DFT results

Experimentally, Sr2TiO4 (I4/mmm) has a = 3.88, c = 12.6 Å (K2NiF4 type, X-ray diffraction). We ran PBEsol on Ruddlesden-Popper Sr2TiO4 and found that its a is 3.872 Å and its lattice parameter c is 12.489 Å.
In the lab, PrScO3 (Pnma) shows a = 5.78, b = 8.025, c = 5.608 Å (298 K, diffraction, on the paper's own axes). We ran vdW-DF2 on orthorhombic PrScO3 and found that its a is 5.935 Å, its unit-cell parameter b is 8.223 Å and its lattice parameter c is 5.725 Å.
We ran BEEF-vdW on chalcopyrite AgFeSe2 (#122) and found that its a is 6.013 Å and its lattice parameter c is 11.107 Å.
In experiments on CoSb2O6 (P42/mnm), a = 4.649, c = 9.276 Å (powder, neutron diffraction). We ran BEEF-vdW on trirutile CoSb2O6 and found that its a is 4.743 Å and its lattice parameter c is 9.500 Å.
When Tl2CeP2S7 (P21/c) is calculated with HSEsol, the a is 9.468 Å, the unit-cell parameter b is 6.668 Å, the lattice parameter c is 20.380 Å and the β is 109.00 degrees.
In experiments on NaB15 (Imma), a = 5.847, b = 10.298, c = 8.415 Å (diffraction, on the paper's own axes). When NaB15 (#74) is calculated with vdW-DF-cx, the a is 5.844 Å, the unit-cell parameter b is 10.302 Å and the lattice parameter c is 8.434 Å.
Experimentally, Mn2VGa (Fm-3m) has a = 5.914 Å (polycrystal, powder XRD). We ran revPBE on Heusler Mn2VGa (Fm-3m) and found that its a is 5.854 Å.
Experimentally, CsLu7Se11 (Cmce) has a = 15.849, b = 13.858, c = 19.509 Å (293 K, diffraction, on the paper's own axes). We ran HSEsol on CsLu7Se11 (Cmce) and found that its a is 15.863 Å, its unit-cell parameter b is 13.793 Å and its lattice parameter c is 19.421 Å.
Experiment gives Fe2As (P4/nmm) a = 3.627, c = 5.973 Å (Cu2Sb type). When Fe2As (P4/nmm) is calculated with optB86b-vdW, the a is 3.591 Å and the lattice parameter c is 5.815 Å.
In experiments on EuIrGe3 (I4mm), a = 4.43, c = 10.041 Å (tetragonal BaNiSn3-type, powder XRD). When EuIrGe3 (I4mm) is calculated with r2SCAN0, the a is 4.431 Å and the lattice parameter c is 9.989 Å.
When rhombohedral KIO3 (#160) is calculated with r2SCAN+D3, the a is 6.204 Å and the lattice parameter c is 7.818 Å.
When Ca2Ge (Pnma) is measured, a = 7.734, b = 4.834, c = 9.069 Å (diffraction, on the paper's own axes). We ran HSE06 on orthorhombic Ca2Ge and found that its a is 7.679 Å, its unit-cell parameter b is 4.846 Å and its lattice parameter c is 9.064 Å.
As measured, ThOS (P4/nmm) has a = 3.96, c = 6.73 Å (PbFCl type). When ThOS (#129) is calculated with PBE, the a is 3.978 Å and the lattice parameter c is 6.787 Å.
Experimentally, KAg2SbS4 (I-42m) has a = 6.886, c = 8.438 Å (crystal structure determination). When KAg2SbS4 (I-42m) is calculated with B3LYP, the a is 6.818 Å and the lattice parameter c is 9.680 Å.
When Mn3Si (Fm-3m) is measured, a = 5.722 Å (diffraction). When Heusler-type Mn3Si is calculated with optB88-vdW, the a is 5.620 Å.
In the lab, NaMgF3 (Pnma) shows a = 5.486, b = 7.66, c = 5.354 Å (250 K, diffraction, on the paper's own axes). We ran HSE06+D3 on neighborite (NaMgF3) and found that its a is 5.453 Å, its unit-cell parameter b is 7.579 Å and its lattice parameter c is 5.284 Å.
We ran BEEF-vdW on Ag7PbP3S12 (#14) (remark: it relaxed far from the starting structure) and found that its a is 11.148 Å, its unit-cell parameter b is 10.156 Å, its lattice parameter c is 21.935 Å and its β is 119.29 degrees.
As measured, SrTiO3 (Pm-3m) has a = 3.907 Å (cubic). When cubic SrTiO3 (Pm-3m) is calculated with LAK, the a is 3.935 Å.
As measured, NdAlGe (I41md) has a = 4.224, c = 14.624 Å (tetragonal LaPtSi type, 4.8 K, single crystal neutron diffraction). We ran RPBE on NdAlGe (#109) and found that its a is 4.313 Å and its lattice parameter c is 14.858 Å.
Experiment gives PdGe (Pnma) a = 5.782, b = 3.481, c = 6.259 Å (diffraction, on the paper's own axes). We ran revTPSS on MnP-type PdGe and found that its a is 5.758 Å, its unit-cell parameter b is 3.510 Å and its lattice parameter c is 6.236 Å.
When ScNi2 (Fd-3m) is measured, a = 6.926 Å (C15 Cu2Mg type). When ScNi2 (Fd-3m) is calculated with revPBE, the a is 6.965 Å.
Experimentally, SrIn2As2 (P63/mmc) has a = 4.215, c = 18.067 Å (hexagonal). We ran HSE06 on SrIn2As2 (#194) and found that its a is 4.248 Å and its lattice parameter c is 18.229 Å.
We ran rVV10 on W5B21 (#176) and found that its a is 9.009 Å and its lattice parameter c is 6.407 Å.
Measurements on GeP (C2/m) find a = 15.195, b = 3.634, c = 9.194 Å (single crystal, single-crystal X-ray diffraction, on the paper's own axes). We ran PBEsol on monoclinic GeP (#12) and found that its a is 14.394 Å, its unit-cell parameter b is 3.676 Å, its lattice parameter c is 8.974 Å and its β is 97.32 degrees.